{"formula": "Al6PAs5", "sg": "P-4m2", "case": "under 3 GPa", "xc": "M06-2X", "calculated minimum direct band gap [eV]": 4.115}
{"formula": "LiO2Cl", "sg": "Cmcm", "case": "under 3 GPa", "xc": "evGW0@r²SCAN", "calculated minimum direct band gap [eV]": 7.441}
{"formula": "LiTiRhGe", "sg": "F-43m", "xc": "GGA-PBEsol", "calculated minimum direct band gap [eV]": 1.613}
{"formula": "BaTaNO2", "sg": "P4mm", "xc": "HSE", "remark": "doubtful: two programs disagree under PBEsol", "calculated minimum direct band gap [eV]": 2.776}
{"formula": "ordered Mg0.5Zn0.5O", "sg": "R-3m", "xc": "optB86b-vdW", "calculated minimum direct band gap [eV]": 3.063, "observed": "Mg0.5Zn0.5O (alloy, P63mc): band gap = 4.5 eV (film)"}
{"formula": "SrGeSO6", "sg": "P312", "xc": "GW (G0W0 from r²SCAN)", "calculated minimum direct band gap [eV]": 6.638}
{"formula": "Sc5AlN6", "sg": "P2/m", "xc": "HSE", "calculated minimum direct band gap [eV]": 1.169, "harmonic average of the effective mass of holes over crystal directions [m_0]": 0.363}
{"formula": "HfZr2TiO8", "sg": "Pm", "case": "+3% biaxial strain in the (001) plane, other dimensions held", "xc": "GW (G0W0 from PBE)", "calculated minimum direct band gap [eV]": 5.541}
{"formula": "ordered Sn0.5Si0.5O2", "sg": "C2221", "xc": "GGA-PBEsol", "calculated minimum direct band gap [eV]": 3.022}
{"formula": "Cd4HgSe5", "sg": "I-4m2", "xc": "HSE", "calculated minimum direct band gap [eV]": 1.097}
{"formula": "Cd3WN4", "sg": "I-42m", "xc": "r²SCAN+SOC", "calculated minimum direct band gap [eV]": 1.995}
{"formula": "CsLi2Sb", "sg": "Pmmn", "xc": "HSE", "calculated minimum direct band gap [eV]": 1.532}